{"formula": "BiSbSe3", "case": "sheet", "xc": "PBE+D3(BJ)", "remark": "doubtful", "VBM depth below vacuum [eV]": 5.9}
{"formula": "RhCuAl4", "sg": "I422", "case": "(100) surface plane, film thickness 12.0 Å", "xc": "DFT-PBEsol", "mean NN distance [Å]": 2.498, "slab thickness between the outermost nuclei [Å]": 10.43, "min. internuclear distance [Å]": 2.457}
{"formula": "NaLiO4", "sg": "P2/m", "case": "(110) surface, 10.2 Å film", "xc": "DFT-PBEsol", "electronic DOS in a window of about ±0.2 eV centered on the Fermi energy [states/eV per atom]": 0.951}
{"formula": "Ga4Te2SeS", "sg": "Cm", "case": "freestanding sheet, 3-layer", "xc": "PBE+D3(BJ)", "remark": "doubtful", "E_vac − E_CBM [eV]": 4.2}
{"formula": "ordered SnS0.5Se1.5", "case": "freestanding sheet", "xc": "DFT-PBE", "remark": "doubtful", "E_vac − E_CBM [eV]": 5.1}
{"formula": "mohite (dicopper tin trisulfide)", "case": "(010) surface plane, film thickness 11.6 Å", "xc": "DFT-r2SCAN", "VBM depth below vacuum [eV]": 5.0, "experimental value": "Cu2SnS3 (Cc): ionisation energy 5.18 eV (powder, photoemission yield spectroscopy)"}
{"formula": "ordered Ca0.5Ba0.5S", "sg": "R-3m", "case": "(11-20) surface plane, film thickness 4.2 Å", "xc": "HSE06@PBE", "computed VBM–CBM gap [eV]": 3.6}
{"formula": "NbMoN2", "sg": "P-6m2", "xc": "PET-MAD-S 1.6 (machine-learned potential)", "ΔH_f [eV atom⁻¹]": -0.8}